1. SrRhAuGa$_{2}$ (P4/nmm): PET-MAD-S 1.6 (machine-learned potential) enthalpy of formation -0.72 eV/atom
2. Rb$_{2}$AsOF$_{5}$ (I4mm): DFT-PBEsol enthalpy of formation -2.38 eV/atom
3. Ta$_{2}$NbMo$_{9}$ (Immm): PET-OMAD-S (machine-learned potential) enthalpy of formation -0.10 eV/atom
4. scheelite-type rubidium perrhenate: DFT-PBEsol enthalpy of formation -1.93 eV/atom; vs measured: formation enthalpy = -256.9 kcal/mol (298 K)
5. La$_{2}$Ni$_{3}$Ge (P$\bar{6}$m2): DFT-r2SCAN enthalpy of formation -0.50 eV/atom
6. Ag2Cr2SiS6 (C2/m): PET-OMat-S (machine-learned potential) (remark: not the ground state) enthalpy of formation -0.52 eV/atom
7. MnFe$_{2}$CoNi$_{2}$ (P4mm): DFT-PBEsol enthalpy of formation -0.01 eV/atom
8. Zn2HgS3 (P1): r2SCAN+D3(BJ) enthalpy of formation -0.63 eV/atom
9. Pb$_{5}$STe$_{3}$Se (Imm2): DFT-PBEsol enthalpy of formation -0.41 eV/atom
10. NiCu$_{5}$ (P$\bar{3}$m1): DFT-r2SCAN enthalpy of formation 0.01 eV/atom
11. TiSi (Cmcm): vdW-DF2 enthalpy of formation -0.47 eV/atom; vs measured: TiSi (Pnma): formation enthalpy = -145 kJ/mol (direct reaction calorimetry)
12. TaTiNi$_{10}$ (C2/m): AM05 (remark: doubtful: it includes the strain energy of another functional's geometry) enthalpy of formation -0.28 eV/atom
13. Ti$_{3}$InS$_{6}$ (R$\bar{3}$): DFT-HSE06 (remark: doubtful: it includes the strain energy of another functional's geometry) enthalpy of formation -1.35 eV/atom
14. Zr$_{3}$NbS$_{8}$ (R$\bar{3}$m), 2D form, 1 layer: MACE-MPA-0 (machine-learned potential) (remark: doubtful: it includes the strain energy of another functional's geometry) enthalpy of formation -1.36 eV/atom
15. TiMnS4 (P2/m), sheet, 1 layer: DFT-r2SCAN (remark: doubtful: it includes the strain energy of another functional's geometry) enthalpy of formation -1.13 eV/atom
16. Ti$_{3}$Fe$_{3}$As$_{2}$P (P$\bar{6}$): DFT-PBEsol enthalpy of formation -0.89 eV/atom
17. La$_{3}$Pd$_{2}$Au$_{3}$ (Cmcm): r2SCAN+SOC (remark: doubtful: it includes the strain energy of another functional's geometry) enthalpy of formation -0.91 eV/atom
18. SnGe$_{2}$Si$_{3}$C$_{2}$ (Pm): SCAN (remark: doubtful: it includes the strain energy of another functional's geometry) enthalpy of formation 0.67 eV/atom
19. BaZn2Al (R-3m): DFT-HSE06 (remark: doubtful: it includes the strain energy of another functional's geometry) enthalpy of formation -0.18 eV/atom
20. Ba$_{2}$N$_{2}$F (C2/c): DFT-PBEsol enthalpy of formation -1.63 eV/atom
21. cotunnite-type manganous fluoride (Pnma): N12 (remark: not the ground state; doubtful: it includes the strain energy of another functional's geometry) enthalpy of formation -2.16 eV/atom; vs measured: MnF2 (P42/mnm): formation enthalpy = -189 kcal/mol (single crystal, 298 K)
22. In$_{2}$Al$_{3}$P$_{4}$As (Imm2): DFT-PBEsol enthalpy of formation -0.40 eV/atom
23. Sc2ZrPd3 (P4/mmm): DFT-HSE06 (remark: doubtful: it includes the strain energy of another functional's geometry) enthalpy of formation -0.91 eV/atom
24. Y$_{2}$Ir$_{6}$AlB$_{3}$ (P$\bar{6}$m2): rSCAN (remark: doubtful: it includes the strain energy of another functional's geometry) enthalpy of formation -0.74 eV/atom